{"compound": "Cd2Zn3S4Te", "space_group": "R3m", "method": "PET-OMAD-S (machine-learned potential)", "lowest zone-center optical phonon frequency (negative if imaginary) [1/cm]": 24.10}
{"compound": "Ca2ScNbO6", "space_group": "Fm-3m", "method": "MS-PBEl", "calculated min. direct gap [eV]": 3.119}
{"compound": "PICl6", "space_group": "P-421m", "system": "at 4 GPa", "method": "r2SCAN+D3(BJ)", "threshold energy for strong absorption (10 per micrometer) [eV]": 3.224, "power reflection coefficient at 589 nm [%]": 14.62, "real refractive index (589 nm)": 2.238, "k (589 nm)": 0.000, "real refractive index (193 nm)": 1.529, "k (193 nm)": 0.492}
{"compound": "Pt5Ti2Al7", "space_group": "Cmmm", "method": "EAM (force field)", "remark": "doubtful: it relaxed to a cell whose proportions differ from the given one's by over 8%", "bulk modulus B [GPa]": 152}
{"compound": "stibnite-type Bi2S3", "system": "under biaxial strain of +3% in the (100) plane, other dimensions fixed", "method": "rev-vdW-DF2", "calculated min. direct gap [eV]": 1.328, "experiment": "Bi2S3 (Pnma): smallest direct gap 1.7 eV (electrodeposited film)"}
{"compound": "CaLiGa3", "space_group": "I-4m2", "system": "-4.5% [100] uniaxial strain", "method": "DFT-LDA", "cell volume per atom [A^3/atom]": 17.9}
{"compound": "MnNi3S4", "space_group": "P-43m", "method": "GAM", "D(E) averaged from about 0.2 eV below to about 0.2 eV above EF [states/eV per atom]": 0.492, "Voigt–Reuss–Hill shear modulus [GPa]": 33.09, "isotropic Young's modulus in the Voigt–Reuss–Hill (VRH) scheme [GPa]": 84.53, "elastic constant C11 [GPa]": 127.0, "elastic constant C12 [GPa]": 31.39, "elastic constant C44 [GPa]": 25.76}
{"compound": "scheelite-type YVO4", "method": "RS-DDH", "calculated VBM–CBM gap [eV]": 4.83, "experiment": "YVO4 (zircon, I41/amd): band gap 3.8 eV (single crystal, optical absorption and reflectance)"}
{"compound": "CrNiAl2", "space_group": "P4/mmm", "method": "SCAN", "remark": "doubtful: it includes the strain energy of another functional's geometry", "E_f [eV atom⁻¹]": -0.49}
{"compound": "C6N6S3", "space_group": "P2_1", "method": "rVV10", "cell volume per atom [A^3/atom]": 15.9, "experiment": "C6N6S3 (Pbca): volume 18.88 Å³/atom (diffraction)"}
{"compound": "V2Fe2PtNi3", "space_group": "I4mm", "method": "DFT (PBEsol)", "elastic constant C13 [GPa]": 170.1, "elastic constant C33 [GPa]": 356.4, "elastic constant C44 [GPa]": 144.9, "highest spin magnetic moment among all atomic sites [Bohr magnetons]": 2.531, "VRH Poisson's ratio": 0.298, "longitudinal sound velocity vl (polycrystalline) [km/s]": 5.914}
{"compound": "VTi2Si3C6", "space_group": "P3m1", "system": "+2% [11-20] uniaxial strain", "method": "r2SCAN meta-GGA", "calculated VBM–CBM gap [eV]": 0.00}
{"compound": "Sc3AlO6", "space_group": "R3", "method": "GW (G0W0@r2SCAN)", "calculated min. direct gap [eV]": 7.018, "median energy of optical excitations [eV]": 10.88}
{"compound": "Ba2MgF6", "space_group": "I4/mmm", "system": "+2.25% shear, axes [001] and [100]", "method": "r2SCAN meta-GGA", "strain energy per atom [meV atom⁻¹]": 0.968, "shearing stress (τ) [GPa]": 0.935}
{"compound": "MoIr2Co", "space_group": "Amm2", "method": "MS-B86bl", "magnetic moment [μ_B/atom]": 0.30}
{"compound": "V5Ru3", "space_group": "P4/mmm", "method": "DFT (PBEsol)", "cell volume per atom [A^3/atom]": 13.0}